Computed values

## N<sub>5</sub>Nb<sub>4</sub> [I4/m, tetragonal]
PBEsol results
remark: without LO-TO splitting
top zone-centre optical mode: 669 cm⁻¹

## LuN<sub>2</sub>Ti [R-3m, rhombohedral]
AM05 results
density of states within about 0.2 eV of the Fermi energy: 0.328 states/eV per atom
Fermi velocity averaged over the Fermi surface: 5.802 10⁵ m/s

## cooperite (PtS), +1% uniaxial strain along [100]
r2SCAN results
minimum optical phonon frequency ω<sub>min</sub> at the Γ point (imaginary modes negative): 108.1 cm⁻¹
lattice thermal conductivity (κ<sub>xx</sub> + κ<sub>yy</sub> + κ<sub>zz</sub>)/3 at 300 K: 73.91 W/(m K)
κ<sub>L</sub> perpendicular to c at 300 K: 76.08 W/(m K)
c-axis lattice thermal conductivity at 300 K: 69.56 W/(m K)
average κ<sub>L</sub> at 300 K (isotopically pure): 77.73 W/(m K)

## Sc4Sb3Se [Pm-3m], on the lattice of Sc4As3Se
HSE06 results
calculated band-gap energy: 0.00 eV

## Si<sub>2</sub>TaZn [P4/mmm, tetragonal]
MS1 results
formation enthalpy: 0.22 eV per atom

## Hf<sub>2</sub>S [P6<sub>3</sub>/mmc, hexagonal], +1.2% biaxial strain in the (10-10) plane
PBEsol results
total energy per atom referenced to zero strain: 4.420 meV per atom
average in-plane normal stress (+ tensile, − compressive): 3.010 GPa

## YPt2Al3 [P6/mmm]
LDA results
formation enthalpy: -1.02 eV per atom

## ordered ZnSn<sub>0.5</sub>Si<sub>0.5</sub>As<sub>2</sub> [I-42m, tetragonal], -1.6% biaxial strain in the (001) plane
PET-OMAD-S (machine-learned potential) results
total energy per atom referenced to zero strain: 3.364 meV per atom
average in-plane normal stress (+ tensile, − compressive): -1.511 GPa

## AuHfSc<sub>2</sub> [P4/mmm, tetragonal]
HSE06 results
calculated band-gap energy: 0.00 eV

## F<sub>6</sub>RhZn [R-3, rhombohedral]
HISS results
total magnetic moment per atom: 0.12 μB per atom

## Al<sub>2</sub>At<sub>3</sub> [I4<sub>1</sub>/amd, tetragonal], on the lattice of Tl2At3
PET-MAD-S 1.6 (machine-learned potential) results
minimum optical phonon frequency ω<sub>min</sub> at the Γ point (imaginary modes negative): -118.7 cm⁻¹

## Ag<sub>3</sub>Cl<sub>6</sub>CuNa<sub>2</sub> [C2, monoclinic], -1.2% biaxial strain in the (100) plane
r2SCAN results
average in-plane normal stress (+ tensile, − compressive): -0.272 GPa

## CSn<sub>3</sub> [Imm2, orthorhombic]
r2SCAN results
density of states within about 0.2 eV of the Fermi energy: 0.201 states/eV per atom

## CdRh<sub>5</sub> [P4/mmm, tetragonal]
PET-OMat-S (machine-learned potential) results
cell volume per atom: 15.0 Å3/atom

## GaTi<sub>3</sub>Zn<sub>2</sub> [P4/mmm, tetragonal], +1.5% biaxial strain in the (001) plane, other dimensions held
PBEsol results
remark: without LO-TO splitting
top zone-centre optical mode: 250 cm⁻¹

## BaPtSeO6 [P312]
PBEsol results
Θ<sub>D</sub> (elastic): 355.0 K

## zincblende CdS [F-43m, cubic], +4.5% shear strain between [110] and [001]
PBEsol results
calculated band-gap energy: 0.88 eV
measured: unstrained CdS (zincblende, F-43m): band gap 2.4 eV (300 K, direct)

## ordered InP<sub>0.6</sub>As<sub>0.4</sub> [C2, monoclinic]
rev-vdW-DF2 results
remark: doubtful: the gap is so narrow that the bands may be crossed or inverted
calculated lowest direct bandgap: 0.037 eV
measured: InP0.6As0.4 (alloy, F-43m): band gap 0.93 eV (film, 4 K, photoluminescence)

## ordered Mg<sub>0.75</sub>Zn<sub>0.25</sub>O [Pmm2, orthorhombic], -1.5% biaxial strain in the (001) plane
PBEsol results
calculated lowest direct bandgap: 2.887 eV

## HfRuTe [F-43m]
PET-MAD-S 1.6 (machine-learned potential) results
bulk modulus: 143 GPa

## CGe<sub>3</sub>PbSi<sub>3</sub> [Pmm2, orthorhombic], +2.4% biaxial strain in the (100) plane
r2SCAN results
cell volume per atom: 21.1 Å3/atom

## BBiCa<sub>3</sub>O<sub>3</sub> [P6<sub>3</sub>/mmc, hexagonal]
r2SCAN+D4 results
remark: without LO-TO splitting
top zone-centre optical mode: 1272 cm⁻¹

## NNi<sub>2</sub>OZr<sub>6</sub> [C2/m, monoclinic]
r2SCAN results
cell volume per atom: 16.1 Å3/atom

## Br<sub>3</sub>ClCsCu<sub>2</sub>Tl [P1, triclinic], +2.4% biaxial strain in the (001) plane, other dimensions held
r2SCAN results
minimum optical phonon frequency ω<sub>min</sub> at the Γ point (imaginary modes negative): 19.82 cm⁻¹
average ε<sub>∞</sub>: 3.269
polarization-averaged long-wavelength refractive index: 1.808